When coloradoite (HgTe) is calculated with LDA, the volume is 33.9 Å³ per atom. Experiment gives it a volume of 33.70 Å³/atom (diffraction).
When CdSiN2 in I-42d, #122 is calculated with r2SCAN, the volume is 11.8 Å³ per atom.